DFT results

We ran GGA-PBE on In₅Hg₅Sb₆Te₄ [P4̄m2] and found that its net magnetic moment μ is 0.00 μB per atom.
When the Au₂Th (101̄1) surface [P6/mmm] is calculated with r²SCAN, the E_vac − E_F is 3.58 eV.
When Rb₂Si₃B₂O₁₀ [I2₁2₁2₁] is calculated with r²SCAN, the V/N is 13.1 Å³/atom.
When NbYSi [P4/nmm] (compare: mixture) is calculated with GGA-PBEsol, the V_PBEsol is 20.19 Å³/atom, the PBEsol formation enthalpy ΔH_f at 0 K is -0.687 eV/atom and the largest atomic magnetic moment calculated with the PBEsol functional is 0.17 Bohr magnetons.
When orthorhombic In₂Ba₂O₅ is calculated with r²SCAN, the high-frequency dielectric constant ε_∞ (r2SCAN) is 4.17.
When AlIn₂TeI₃ [P2₁] is calculated with G₀W₀@r²SCAN, the one-shot GW band gap is 2.34 eV.
We ran r²SCAN on hexagonal La₂O₃ and found that its V/N is 16.4 Å³/atom. Experimentally, La2O3 (Ia-3) has a volume of 18.62 Å³/atom (diffraction).
When BaCa4Te5 [P63/mmc] is calculated with r²SCAN+rVV10, the net magnetic moment μ is 0.00 μB per atom.
When LiAgO2 [P4/mbm] is calculated with r²SCAN, the V/N is 11.4 Å³/atom.
We ran r²SCAN on the 1H-AlCaSi (0001) surface [P6̄m2] and found that its E_surf is 0.99 J m-2.
We ran r²SCAN+rVV10 on PtAgKCl₆ [R3] and found that its ΔE vs. competing phases is 35 meV atom⁻¹.
We ran HSE on SrPbB₂O₆ [R3̄] and found that its calculated direct gap E_g^dir is 4.36 eV.